First-principles data

## VSnO2 (R-3m)
r2SCAN results
remark: doubtful: the cell is unstable against strain in DFT
elastic constant C11: 74.28 GPa
elastic constant C12: 263.6 GPa
elastic constant C13: 54.58 GPa
elastic constant C33: 299.7 GPa
elastic constant C44: 29.58 GPa

## YCuS2 (P3m1)
PBEsol results
hole mass (harmonic mean over directions): 0.405 m_e
shear modulus (Hill average): 37.92 GPa
Young's modulus (Hill average): 99.15 GPa
energy relative to the C2/m structure: 6.52 meV/atom
Poisson's ratio (Hill average): 0.307

## cubic Pb3SnO (Pm-3m, No. 221)
MACE-MPA-0 (machine-learned potential) results
lowest optical phonon at the zone centre (negative if imaginary): -53.38 cm⁻¹

## monoclinic BaBiAlS4 (C2/m, No. 12)
LDA results
remark: doubtful
hole mass (harmonic mean over directions): 1.433 m_e

## rhombohedral Ba3Be3As2PH3 (R3, No. 146), +0.8% equibiaxial strain in (10-10)
HSE06 results
calculated band gap: 2.10 eV

## rhombohedral MnO (R-3m, No. 166)
HSE06 results
largest spin moment on one atom: 4.509 μB
experiment: ordered moment = 4.61 μB (for Mn, 2 K, neutron powder diffraction)

## Y2TaNbSn2 (P-4m2), +3% shear strain between [110] and [001]
PBEsol results
density of states within about 0.2 eV of the Fermi level: 1.042 states/eV per atom
energy relative to the unstrained cell: 3.295 meV/atom
shear stress: 1.524 GPa

## cubic Mo4Cr3WMn4Ga4 (P-43m, No. 215), at the lattice parameters of Mo4Cr3WMn4Al4
r2SCAN results
remark: doubtful
net magnetic moment: 1.17 μB/atom

## monoclinic Pt6Mn5Fe (C2/m, No. 12)
PBEsol results
remark: doubtful
mean distance from the Pt site to its 12 nearest neighbours: 2.711 Å

## tetragonal ordered LaRuSn0.5Si0.5 (P4mm, No. 99)
PET-OMat-S (machine-learned potential) results
volume: 23.6 Å³/atom

## monoclinic GdYO4 (Cm, No. 8), at the lattice parameters of LuYO4
DD-RSH-CAM results
calculated band gap: 7.04 eV

## hexagonal CaPd3Si2 (P6/mmm, No. 191)
r2SCAN results
volume: 17.1 Å³/atom

## orthorhombic LaPdGaSi (Cmcm, No. 63)
r2SCAN results
formation energy: -0.86 eV/atom

## monoclinic InSbSe3 (Cc, No. 9)
HSEsol results
calculated band gap: 1.14 eV
experiment: InSbSe3 (α, orthorhombic): band gap = 1.1 eV

## TlLi2BiCl6 (R-3)
SevenNet-0 (machine-learned potential) results
volume: 29.8 Å³/atom

## B8 MgTe, +2% [11-20] uniaxial strain
LDA results
calculated smallest direct gap: 1.641 eV
experiment: unstrained MgTe (F-43m): band gap = 3.6 eV